Computed values

At the WC level, ZnCdSe2 (space group Cmmm) shows a maximum zone-centre vibrational frequency of the computational cell of 231.5 1/cm and a CdSe–ZnSe mixing energy (P42/mnm endmembers as reference) of 8.162 meV per atom. According to SCAN0, Na2HfF6 (space group P-31m) has a computed minimum vertical band gap of 10.93 eV. At the PBEsol level, Mo2TiSi3 (space group Amm2) shows a formation energy from the elements of -0.5 eV/atom. Experimentally, GeAsSe (Pnna) has a volume of 24.94 Å³/atom (diffraction). According to BEEF-vdW, GeAsSe (space group Pnna) has a volume of 29 Å3/atom.